Simulation summary

Calculations on PdY3 (space group Pnma) with r2SCAN yield an atomic volume of 28.3 Å^3/atom. With r²SCAN+rVV10, we obtain for Ru2Al3 (space group I4/mmm) an atomic volume of 13.4 Å^3/atom. With r2SCAN, we obtain for ordered Hf0.25Zr0.75N (space group P-6m2) an atomic volume of 11.9 Å^3/atom. Calculations on KNaSe (space group Pnma) with r²SCAN+rVV10 yield an atomic volume of 27.4 Å^3/atom. When it is measured, the volume is 28.00 Å³/atom (diffraction). With r2SCAN, we obtain for Sr3Ga3N5 (space group P-1) an atomic volume of 15.3 Å^3/atom. With r2SCAN, we obtain for wurtzite-kesterite Ag2S4SiZn an atomic volume of 20.8 Å^3/atom. Calculations on Co4FeGa (space group C2/m) with r2SCAN yield an atomic volume of 11.5 Å^3/atom. Calculations on Zn2AsI (space group I-42d) with r2SCAN yield an atomic volume of 27.3 Å^3/atom. Calculations on Mg2Ni2Sn (space group P4/mbm) with r2SCAN yield an atomic volume of 16.5 Å^3/atom. Calculations on INZn2 (space group Pnma) with r²SCAN+rVV10 yield an atomic volume of 19.5 Å^3/atom. Calculations on HNaO8P2Ti (space group Pc) with r²SCAN+U yield an atomic volume of 11.2 Å^3/atom. With r²SCAN+U, we obtain for CuLi4Ni3O16P4 (space group Pm) an atomic volume of 9.9 Å^3/atom. With r²SCAN+rVV10, we obtain for NaCaTiTaO6 (space group Pc) an atomic volume of 11.3 Å^3/atom. With r²SCAN+rVV10, we obtain for MgHg2Se2S (space group Cmc21) an atomic volume of 26.7 Å^3/atom. Calculations on Zn3BeSe4 (space group I-42m) with r²SCAN+rVV10 yield an atomic volume of 20.9 Å^3/atom. With r2SCAN, we obtain for GaNi5S (space group P4/mmm) an atomic volume of 11.3 Å^3/atom. Calculations on In4Te3 (space group Pnnm) with PBEsol yield an atomic volume of 31.1 Å^3/atom. In the lab, In4Te3 (Pnnm) shows a volume of 31.62 Å³/atom (diffraction). With r2SCAN, we obtain for Cl6Ga2Tc (space group Fm-3m) an atomic volume of 25.1 Å^3/atom. With r²SCAN+rVV10, we obtain for Ag2GeHgS3Te (space group P1) an atomic volume of 24.3 Å^3/atom. Calculations on GeMnO14P4 (space group P1) with r²SCAN+U yield an atomic volume of 11.9 Å^3/atom. Calculations on LaO9Ta3 (space group P21/m) with HSE06 yield an atomic volume of 14.8 Å^3/atom. As measured, LaO9Ta3 (Pnma) has a volume of 12.11 Å³/atom (diffraction). Calculations on B3Mo5 (space group I4/mcm) with r2SCAN yield an atomic volume of 11.7 Å^3/atom. With r2SCAN, we obtain for C4NiS8Ta8 (space group R-3m) an atomic volume of 15.3 Å^3/atom. Calculations on Ba3GaGe3 (space group Imm2) with r2SCAN yield an atomic volume of 30.8 Å^3/atom.